Calculated properties

crystal  symmetry  case  functional  remark  result  measured
Ba3Nb2O8  R-3, No. 148  -  r²SCAN  -  high-frequency dielectric constant ε_∞ (r2SCAN) 3.55  -
Ca2Pt4Al3  Cmce  neutral Ca vacancy, Ca-rich  r²SCAN  -  defect formation energy 3.17 eV  -
Mg11Mn2O13(0 1 1) slab  Immm, No. 71  -  r²SCAN  -  surface energy σ 1.29 J m-2  -
NaPt3O6  Cmmm, No. 65  -  r²SCAN  -  E_f -0.86 eV/atom  -
Ag2MgSiS4  Pc, No. 7  -  HSE06  -  atomic volume 21.9 Å³/atom  -
calcium subnitride (Ca2N)  R-3m, No. 166  -  rev-vdW-DF2  -  atomic volume 23.3 Å³/atom  volume = 24.02 Å³/atom (298 K, diffraction)
HfNbNi6(0001) slab  P-6m2, No. 187  -  RPBE  -  E_ads(H) from RPBE -0.51 eV; E_ads(S) from RPBE -2.139 eV; RPBE adsorption energy of H relative to that of S 1.63 eV  -
Pd15MoSe32  P-1, No. 2  -  r²SCAN  the magnetic order is undecided  max. atomic moment 1.96 μ_B; saturation magnetic polarisation J_s 0.03 T; spin polarization ratio at the Fermi energy (absolute value) 23 %; energy of the lowest non-ferromagnetic order relative to the ferromagnetic state 0.0 meV per magnetic atom  -
dipotassium tritelluride (K2Te3)  Cmc21, No. 36  -  HSE06  -  theoretical E_g 1.07 eV  -
ZrCuZn5  P4/mmm, No. 123  -  r²SCAN  -  atomic volume 15.8 Å³/atom  -
hexagonal gallium(III) phosphide(10-10) slab  -  -  the study of adsorption in HSE06 (starting from r2SCAN's structures)  -  H adsorption energy (HSE06) 0.32 eV  -
ZnCo3Fe8O16  P1, No. 1  -  r²SCAN  -  mass density 5.37 g/cm3; formation energy ΔE_cp relative to the most competing phases -3 meV atom⁻¹; E_coh 5.10 eV/atom  -
titanium sesquisulfide (Ti2S3)  C2/m, No. 12  -  r²SCAN  -  E_f -1.62 eV/atom  -
AgIrTe4  P2/m, No. 10  -  r2SCAN+rVV10  -  atomic volume 26.5 Å³/atom  -
alpha-tricadmium diphosphide  P42/nmc, No. 137  -  r²SCAN  -  atomic volume 23.8 Å³/atom  Cd3P2 (Pn-3m): volume = 22.25 Å³/atom (diffraction)
Cu4HfTe4  I-42m  (112) surface  r2SCAN+rVV10  -  surface energy σ 0.63 J m-2  -
RbNbSBr4  P4/n, No. 85  -  r²SCAN  -  net magnetic moment μ 0.00 μB per atom  -
Na2CdCl4(1 1 1) slab  Pbam, No. 55  -  r²SCAN  -  surface energy σ 0.24 J m-2  -
TiOF  P42/m  (130) surface  r²SCAN  -  surface energy σ 0.68 J m-2  -
calcite-type aluminium orthoborate  R-3c, No. 167  neutral V_B, B-rich  r²SCAN  -  defect formation energy 10.69 eV  -
Nd3ZnN(1 0 0) slab  Pm-3m, No. 221  -  RPBE  -  adsorption energy of intact H2 (RPBE) -0.10 eV  -
metallic lead (Pb)  Fm-3m, No. 225  (3 3 1) surface  r2SCAN+rVV10  -  work function 3.86 eV  Pb (Fm-3m): work function = 4.14 eV (photoelectric)
CeNdS2  R-3m, No. 166  -  r2SCAN+rVV10  -  atomic volume 23.8 Å³/atom  -
AgPN2  I-42d  -  r2SCAN+rVV10  -  shear modulus 88 GPa; Young's modulus of elasticity 231 GPa  -